Computed values

Ni4Y11Ge6 (C2/m) / r²SCAN / volume: 22.6 Å³ per atom
AuPd2La6 (Immm) / r²SCAN / volume: 30.0 Å³ per atom
Hf4PTe5 (C2/m) / r2SCAN+rVV10 / volume: 25.9 Å³ per atom
ZnO (zinc oxide) (I4/m) / r²SCAN / volume: 14.0 Å³ per atom [experimental value: ZnO (P63mc): volume 11.90 Å³/atom (298 K, diffraction)]
CeCa2Tl3S6 (C2/m) / r2SCAN+rVV10 / volume: 25.6 Å³ per atom
Cd3MgCl8 (R-3m) / r2SCAN+rVV10 / volume: 24.1 Å³ per atom
Cu2NiSiS4 (Fmm2) / r²SCAN / volume: 17.4 Å³ per atom
Nb3Br7Cl (P3m1) / r2SCAN+rVV10 / volume: 25.4 Å³ per atom